Q: What does optB88-vdW give for TaSiAs (P4/nmm)?
A: The density of electronic states g(E) within roughly 0.2 eV on either side of the Fermi level is 0.270 states/eV per atom.

Task: estimate the HSE06+D3(BJ) result for ZrPtSSe<sub>3</sub> (P3m1).
Answer: theoretical bandgap energy 0.16 eV

Q: What does DFT-r2SCAN give for SrAuO<sub>2</sub> (C2/m)?
A: The formation energy is -1.72 eV atom⁻¹.

Task: estimate the DFT-r2SCAN result for WZnAl<sub>2</sub> (Fmmm).
Answer: a-axis length 5.322 Å, unit-cell edge length b 5.323 Å, length of lattice vector c 8.237 Å, ρ 8.629 g/cm^3, nearest-neighbor distance averaged over all atoms 2.661 Å and average nearest-neighbor distance around Zn (CN = 12) 2.747 Å

Task: estimate the SOGGA11 result for ordered In<sub>0.75</sub>Ga<sub>0.25</sub>As<sub>0.75</sub>Sb<sub>0.25</sub> (Pm) (+1.5% strain applied along the [001] axis) (remark: without LO-TO splitting).
Answer: ω<sub>max</sub>(Γ) 240 1/cm

Q: What does DFT (LDA) give for FeSi-type cobalt monosilicide (-2.4% strain applied along the [110] axis)?
A: The volume per atom is 10.3 Å³ per atom.

Task: estimate the SevenNet-0 (machine-learned potential) result for CaAl<sub>2</sub>Ge<sub>2</sub> (P-3m1).
Answer: volume per atom 22.0 Å³ per atom
In the lab, CaAl2Ge2 (P-3m1) shows a volume of 21.68 Å³/atom (293 K, diffraction).

Task: estimate the DFT-HSE06 result for lanthanum carbide (LaC<sub>2</sub>) (Fmmm).
Answer: density of electronic states g(E) within roughly 0.4 eV on either side of the Fermi level 0.280 states/eV per atom and max. Γ phonon freq. (computed cell) 1727 1/cm

Task: estimate the DFT-PBEsol result for InZn<sub>2</sub> (R-3m).
Answer: wavenumber of the lowest-lying optical phonon at the Brillouin zone centre (negative if imaginary) 113.6 1/cm

Task: estimate the PET-MAD-S 1.6+D3(BJ) (machine-learned potential) result for uzonite (tetraarsenic pentasulfide).
Answer: volume per atom 25.3 Å³ per atom
As measured, As4S5 (P21/m) has a volume of 25.17 Å³/atom (diffraction).

Q: What does rVV10 give for VWSe<sub>3</sub>Te (P3m1)?
A: The volume per atom is 22.5 Å³ per atom.

Task: estimate the DFT-HSE06 result for Au1 N1 Ti3 (Pm-3m) (ε_biax = +3% in the (001) plane) (remark: without LO-TO splitting).
Answer: ω<sub>max</sub>(Γ) 713 1/cm

Task: estimate the DFT-PBEsol result for Ba<sub>2</sub>LaTaO<sub>6</sub> (P2<sub>1</sub>/c).
Answer: formation energy -3.17 eV atom⁻¹

Q: What does DFT (LDA) give for Ir<sub>3</sub>Au (R-3m) (remark: without LO-TO splitting)?
A: The ω<sub>max</sub>(Γ) is 212 1/cm.

Q: What does DFT-HSE06 give for PtRhAl<sub>2</sub> (I-4m2)?
A: The density of electronic states g(E) within roughly 0.2 eV on either side of the Fermi level is 0.340 states/eV per atom and the avg. Fermi velocity v<sub>F</sub> is 6.834 10⁵ m/s.

Task: estimate the AM05 result for Ti<sub>3</sub>Sb (Pm-3n).
Answer: density of electronic states g(E) within roughly 0.2 eV on either side of the Fermi level 1.651 states/eV per atom